Compound	Symmetry	System	Theory	Remark	Result	observed
ScIrIn5	P4/mmm	-	r²SCAN	-	E_form of the lowest-energy stoichiometric antisite pair 1.39 eV	-
SrAl2SiO3N2	P212121	-	an estimate of Ce³⁺'s light (PBEsol ΔSCF and a learned potential's force constants, scaled to measurement)	-	estimated Ce³⁺ 5d→4f emission energy 2.93 eV	-
SrCaO₄	C2, monoclinic	-	r²SCAN	-	average volume per atom 13.8 Å^3/atom	-
RuErAsO	P4/nmm, tetragonal	neutral oxygen vacancy	r²SCAN	4f moments left out	net magnetic moment of the vacancy supercell relative to the pristine supercell 1.07 Bohr magnetons	-
hafnium metal(210) surface	Fm3̄m, cubic	-	r²SCAN	-	workfunction 3.33 eV	Hf (P63/mmc): work function 3.65 eV
alpha-Hg₃K₂Ge₂S₈	-	-	r²SCAN	-	net magnetization 0.00 Bohr magnetons per atom	-
La6Ga11TaO28	C2	-	r2SCAN+rVV10	-	ΔEf -2.80 eV per atom	-
Zn₂Si₂As₃P	C2, monoclinic	-	DD-r2SCANH with spin-orbit coupling	-	calculated E_gap 1.81 eV	-